Computed values

Within r2SCAN meta-GGA, Ca2Pt3Ge5 (Ibam) is found to have a free-carrier plasma frequency of 3.34 eV, a Fermi-surface rms average of vF of 5.16 ×10⁵ m/s, a ρλ of 24.3 ×10⁻¹⁶ Ω m², an ωp,min of 3.24 eV, a max. plasma freq. of 3.44 eV and a figure of merit ρλ along the optimal transport axis of 23.9 ×10⁻¹⁶ Ω m². Sc5Te6 (#12) was studied in r2SCAN+rVV10, where its mean Bader atomic volume of scandium equals 12.2 Å³ and its mean Bader atomic volume of tellurium equals 39.1 Å³. PaHBr2 (#160) was studied in r2SCAN+rVV10, where its Pa atomic magnetic moment μ(Pa) equals 1.16 Bohr magnetons and its H atomic magnetic moment μ(H) equals 0.03 Bohr magnetons. Sc4Pd3Ag (#123) was studied in r2SCAN meta-GGA (remark: metallic, and in good metals electrons carry most of the heat), where its Pugh's ductility index (B/G) equals 2.78, its speed of longitudinal sound waves equals 4.91 km s⁻¹, its vt equals 2.42 km s⁻¹, its vm equals 2.72 km s⁻¹, its characteristic Debye temperature Θ equals 307 K and its κph,min equals 0.78 W m⁻¹ K⁻¹. Within r2SCAN meta-GGA, Li8Nd7Ge10 (#65) is found to have a DOS at EF of 0.15 per eV per atom. vacancy-ordered double perovskite Rb2PdBr6 (#225) was studied in r2SCAN+rVV10, where its EFG Vzz (Rb) equals 0.00 ×10²¹ V/m², its EFG Vzz (Pd) equals 0.00 ×10²¹ V/m², its EFG Vzz (Br) equals 55.1 ×10²¹ V/m², its EFG asymmetry parameter η at the Br site equals 0.00, its Br quadrupolar coupling magnitude equals 412 MHz and its highest ν_NQR(Br) equals 206 MHz. Within r2SCAN meta-GGA, Mg2B (#160) is found to have a mean Bader atomic volume of magnesium of 16.2 Å³ and a mean Bader atomic volume of boron of 14.0 Å³. AcHF4 (#63) was studied in r2SCAN meta-GGA, where its nearest-neighbour H–F distance equals 1.04 angstrom and its nearest-neighbour Ac–F distance equals 2.48 angstrom. Pt2Ag7Au2 (#12) was studied in r2SCAN meta-GGA, where its 5d-projected local density of states at the Fermi level per eV per platinum atom equals 0.42, its 4d-projected local density of states at the Fermi level per eV per silver atom equals 0.049 and its 5d-projected local density of states at the Fermi level per eV per gold atom equals 0.087. Within r2SCAN+U, NiPt2O6 (#162) is found to have a DOS at EF of 0.32 per eV per atom. La2Zn3Si6 (#63) was studied in r2SCAN meta-GGA, where its avg. Bader charge (La) equals 1.45 e, its avg. Bader charge (Zn) equals 0.08 e and its avg. Bader charge (Si) equals -0.53 e. Ra3VO5 (I4/mcm) was studied in r2SCAN+U, where its valence-band hole effective mass within the ab plane equals 39 m0 and its hole effective mass along c equals 34 m0. Tl3Pb2CeTe6 (#12) was studied in r2SCAN+rVV10, where its formation enthalpy equals -0.6 eV per atom. Within r2SCAN shifted to the HSE06 gap, MnPF (P-1) is found to have a calculated onset–gap separation (E_onset − E_gap) of 0.64 eV, a threshold energy for direct absorption of 10 per micrometer of 1.28 eV and an ideal solar conversion efficiency of a 0.5 micron thick PV cell without phonon-assisted absorption of 9.5 %. BiMgCoO5 (P21/c) was studied in HSE06 hybrid DFT, where its maximum absolute site-projected moment within Co spheres equals 2.96 Bohr magnetons and its maximum absolute site-projected moment within O spheres equals 0.22 Bohr magnetons. Within r2SCAN shifted to the HSE06 gap, NaCaPO4 (#63) is found to have a refractive index at 589 nm for light polarized along a of 1.60, a real part of the refractive index for E ∥ b at 589 nm of 1.62 and a real part of the refractive index for E ∥ c at 589 nm of 1.61. Within r2SCAN meta-GGA, Y2NiAg (#38) is found to have an EFG Vzz (Ni) of -2.72 ×10²¹ V/m², an EFG asymmetry parameter η at the Ni site of 0.31, a Ni quadrupolar coupling magnitude of 10.7 MHz, a highest ν_NQR(Ni) of 5.42 MHz, an EFG Vzz (Ag) of -10.2 ×10²¹ V/m² and an EFG asymmetry parameter η at the Ag site of 0.29. Within r2SCAN meta-GGA, Sr2LaAu2 (#127) is found to have a 4d-projected local density of states at the Fermi level per eV per strontium atom of 0.60, a 5d-projected local density of states at the Fermi level per eV per lanthanum atom of 1.77, a 4f-projected local density of states at the Fermi level per eV per lanthanum atom of 0.18 and a 5d-projected local density of states at the Fermi level per eV per gold atom of 0.042. When YAuIn (P-62m) is measured, the volume is 22.24 Å³/atom (diffraction). YAuIn (#189) was studied in r2SCAN meta-GGA, where its volume equals 23 A^3/atom. Within HSE06 hybrid DFT, spinel LiCrGeO4 (#74) is found to have a maximum absolute site-projected moment within Cr spheres of 2.46 Bohr magnetons. Within r2SCAN meta-GGA, Yb2AlSbO6 (I4/m) is found to have an Yb atomic magnetic moment μ(Yb) of 0.10 Bohr magnetons. Hf2CAs (#194) was studied in r2SCAN meta-GGA, where its mean Bader atomic volume of hafnium equals 12.6 Å³, its mean Bader atomic volume of carbon equals 15.2 Å³ and its mean Bader atomic volume of arsenic equals 23.1 Å³. Within r2SCAN meta-GGA, LaRhPdSnSb (#129) is found to have a N(EF) with SOC of 0.45 per eV per atom. Within r2SCAN+rVV10, RbSbOSe (Cc) is found to have an effective mass of electrons at an angle of 5° to the crystallographic c axis of 0.43 m0, an electron m* (∥ b) of 0.91 m0 and an electron effective mass at 5° from the normal to the bc plane of 2.5 m0.